DFT results

[r²SCAN] orthorhombic ThC (#63): volume = 19.6 Å³ per atom; vs measured: ThC (Fm-3m): volume = 24.46 Å³/atom (diffraction)
[r2SCAN+rVV10] monoclinic CuPtSe2 (#11): volume = 18.9 Å³ per atom